Calculated properties

compound	space group	case	observed	functional	result
GaCu2ScO4	P-3m1, no. 164	-	-	GGA-PBEsol	calculated min. direct gap 1.532 eV
cesium nitrite	Amm2, no. 38	-	-	HSEsol	calculated min. direct gap 4.506 eV
RbCsGeBr4	I4mm, no. 107	-	-	evGW0@r2SCAN	calculated min. direct gap 2.447 eV
K4CdAs2	R-3m	at 2 GPa	-	HSE06@PBE	calculated min. direct gap 1.522 eV
Ge7S2SeTe4	R3m, no. 160	-	-	rev-vdW-DF2	calculated min. direct gap 0.683 eV
Ca2LaNbO6	R3	at 8 GPa	-	r²SCAN	calculated min. direct gap 4.384 eV
ordered CdSe0.2Te0.8	I-4, no. 82	-	CdSe0.2Te0.8 (alloy, F-43m): band gap 1.43 eV (photoluminescence)	HSE	calculated min. direct gap 1.466 eV
CdGa4Sb4Se	R3m	-	-	r²SCAN	calculated min. direct gap 0.393 eV
ordered Sc0.6Al0.4N	R-3m, no. 166	+3% biaxial strain in the (0001) plane, other dimensions held	-	HSE	calculated min. direct gap 2.920 eV; E(ε) − E(0) 32.46 meV per atom; mean in-plane stress (negative in compression) 16.18 GPa
HfSi2GeO8	Cmm2, no. 35	-	-	HSE	calculated min. direct gap 4.703 eV
AlGa2NP2	Imm2, no. 44	-	-	revPBE0	calculated min. direct gap 1.901 eV
CuSc3O6	P-1, no. 2	on the lattice of Gd3CuO6	-	M06-2X	calculated min. direct gap 5.335 eV
Al2GaP3	Imm2, no. 44	-2% uniaxial strain along [100]	-	B3LYP	calculated min. direct gap 3.129 eV
MoWSSe3	P3m1, no. 156	-	-	r2SCAN-L	calculated min. direct gap 0.954 eV
PtCl3I	C2/m	+2.4% biaxial strain in the (001) plane, other dimensions held	-	LC-ωPBE+SOC	calculated min. direct gap 6.133 eV
Pb2Sn2SeTe3	R3m, no. 160	-	-	rVV10	calculated min. direct gap 0.333 eV